Simulation summary

With WC, we obtain for O₄Rh₃ in Fd3̄m (remark: doubtful: the gap is so narrow that the bands may be crossed or inverted) a computed Eg (direct) of 0.094 eV.
With DFT (PBEsol), we obtain for wurtzite AsGa a bulk modulus B0 of 69 GPa. Measurements on AsGa (F-43m) find a bulk modulus of 75.5 GPa (300 K, adiabatic).
With DFT (r2SCAN), we obtain for alpha-AlLiO₂ in R3̄m (-0.5% uniaxial strain along [0001]) (remark: without LO-TO splitting) a maximum zone-center phonon frequency (no LO-TO splitting) of 733 cm^-1.
Calculations on LaCrO3 in Pm-3m with DFT (PBEsol) (remark: not the ground state) yield a net spin moment of 0.60 μB per atom.
Calculations on HfN₂Zr in P4/mmm with DFT-LDA yield a formation energy per atom of -2.20 eV/atom.
Calculations on CoGeTi in P6̄2m (+1.2% biaxial strain in the (11-20) plane) with DFT (PBE) yield a lattice parameter a of 6.211 Å, a c-axis lattice parameter of 3.802 Å, a calculated density of 7.120 g/cm^3, an average distance from each atom to its closest neighbor of 2.471 Å, a shortest bond length from Co to its first coordination sphere of 2.382 Å and a largest Co–ligand distance in the first coordination shell of 3.025 Å. In the lab, unstrained CoGeTi (Fe2P type, P-62m) shows a = 6.222, c = 3.728 Å.
Calculations on HfTiO4 in P21/m (+3.6% uniaxial strain along [010], other dimensions held) with DFT (PBEsol) yield an average distance from each atom to its closest neighbor of 1.968 Å, a shortest bond length from Hf to its first coordination sphere of 2.041 Å and a largest Hf–ligand distance in the first coordination shell of 2.313 Å.
Calculations on PbSiCSn in P3m1 with DFT-LDA (remark: doubtful: it includes the strain energy of another functional's geometry) yield a formation energy per atom of 0.82 eV/atom.
With DFT (PBE), we obtain for GeN₂OSi in Cc an electron effective mass m* of 0.42 m_e.
Calculations on GaNO₄ in I4̄ (on the lattice of AlNO4) with DFT (PBEsol) yield a single-crystal elastic constant C33 of 70.35 GPa and a single-crystal elastic constant C44 of 36.13 GPa.
Calculations on Y2CdSe4 in P3m1 (at 0.5 GPa) with revTPSS yield a computed Eg (direct) of 0.768 eV.
With DFT (PBEsol), we obtain for O₂Ti in P6₄22 an average volume per atom of 19.7 A^3/atom. In experiments on O2Ti (P42/mnm), the volume is 10.39 Å³/atom (300 K, diffraction).
Calculations on TiMoAl4 in F222 with vdW-DF2 (remark: doubtful: it includes the strain energy of another functional's geometry) yield a formation energy per atom of -0.17 eV/atom.
Calculations on Al₃AsGa₃P₅ in P1 (+3% shear strain between [100] and [001]) with HSE06@PBE yield a computed E_gap of 2.07 eV.
Calculations on AuFe₂Ni₂Pt₃ in Pmm2 with DFT (PBE) yield a DOS within ~0.2 eV of EF of 0.895 states/eV per atom, a spin polarisation in the vicinity of the Fermi level of -59.38 % and a largest local spin magnetic moment μ_spin of 3.155 μB.
With r2SCAN+rVV10, we obtain for PbSSeSn in P6̄m2 (at 1 GPa) a ΔV/V0 of -5.955 %.